Calculations on Rb2KI3 (No. 164) with WC yield a ΔEf of -1.64 eV atom⁻¹.
Calculations on Rb4SSe (No. 123) with PBEsol yield a modulus of rigidity (Hill average) of 7.53 GPa, a Young's modulus (Voigt–Reuss–Hill average) of 19.62 GPa, an elastic stiffness constant C11 of 26.14 GPa, an elastic stiffness constant C12 of 13.04 GPa and an elastic stiffness constant C13 of 10.33 GPa.
With LDA, we obtain for Ca4HgO5 (I4/m) a ΔEf of -2.96 eV atom⁻¹.
With PBEsol, we obtain for zirconium digermanide (No. 11) a DOS within ~0.4 eV of EF of 0.295 states/eV per atom and a highest zone-center phonon frequency of the computed cell of 258.1 cm-1.
With HSE12s, we obtain for Ti5Si (R32) (remark: without LO-TO splitting) a maximum zone-center phonon frequency (no LO-TO splitting) of 401 cm-1.
With PBEsol, we obtain for CsYSe2 (No. 166) (in the unit cell of CsLaSe2) a low-frequency dielectric constant of 16.1.
With rSCAN, we obtain for aluminum arsenide (No. 136) a computed band gap of 1.75 eV. Experimentally, AlAs (phase not stated) has a band gap of 2.24 eV (4 K).
With r²SCAN, we obtain for HfVPt2 (No. 74) a DOS within ~0.4 eV of EF of 0.729 states/eV per atom and a highest zone-center phonon frequency of the computed cell of 246.4 cm-1.
With B3PW91, we obtain for ScGaAl2N4 (Cmmm) (+2% biaxial strain in the (100) plane, other dimensions held) a computed direct band gap of 3.899 eV.
Calculations on K2HgSiSe4 (No. 121) with PBEsol yield a directionally averaged hole effective mass (harmonic mean) of 1.020 mₑ, a modulus of rigidity (Hill average) of 11.27 GPa, a Young's modulus (Voigt–Reuss–Hill average) of 29.20 GPa, an elastic stiffness constant C11 of 39.33 GPa and an elastic stiffness constant C12 of 14.32 GPa.
Calculations on Cd2Zn2S3Se (Cmm2) (+2.4% uniaxial strain along [010]) with r²SCAN+D3(BJ) yield a computed direct band gap of 1.629 eV.
With BLYP, we obtain for LaRuIrGa2 (No. 119) a V/N of 20.3 Å^3/atom.
Calculations on InSnF5 (Immm) (+1.5% biaxial strain in the (001) plane, other dimensions held) with PBEsol (remark: without LO-TO splitting) yield a maximum zone-center phonon frequency (no LO-TO splitting) of 553 cm-1.
With PBEsol, we obtain for MnRhPtGa (No. 216) a lowest ω_opt(Γ) (< 0 if imaginary) of 136.6 cm-1.
With PBEsol, we obtain for SrCa (No. 166) a V/N of 46.0 Å^3/atom.
Calculations on Lu3AgO6 (No. 10) with MACE-MPA-0 (machine-learned potential) yield a ΔEf of -2.86 eV atom⁻¹.
With BEEF-vdW, we obtain for RuAg3 (No. 187) (remark: doubtful) a V/N of 17.2 Å^3/atom.
Calculations on Mo2S2SeTe (No. 8) (under biaxial strain of -1% in the (100) plane) with rVV10 (remark: without LO-TO splitting) yield a maximum zone-center phonon frequency (no LO-TO splitting) of 407 cm-1.
Calculations on Cd2VO4 (No. 12) with HSE12 yield an electron effective mass m* of 0.38 mₑ.
With r²SCAN, we obtain for RbLiWO4 (No. 82) (-2.4% strain applied along the [001] axis) (remark: without LO-TO splitting) a maximum zone-center phonon frequency (no LO-TO splitting) of 962 cm-1.
Calculations on Mg4CdSe5 (No. 160) with TM yield an electron effective mass m* of 0.19 mₑ.
With rVV10, we obtain for 1T-palladium diselenide (at 1 GPa) a V/N of 20.8 Å^3/atom. When PdSe2 (Pbca) at ambient pressure is measured, the volume is 21.20 Å³/atom (diffraction).
Calculations on In2Ga2N3As (No. 25) (+3.6% equibiaxial strain in (010), other strain components zero) with PBEsol yield a lowest ω_opt(Γ) (< 0 if imaginary) of 62.48 cm-1.
Calculations on VIrSn (No. 216) with PBEsol (remark: doubtful) yield an average electronic part of the relative permittivity of 33.09, a directionally averaged lattice thermal conductivity κL at 300 K of 13.11 W/m·K, a κl,avg (300 K, no isotope scattering) of 13.25 W/m·K and a static refractive index n(0) averaged over directions of 5.752.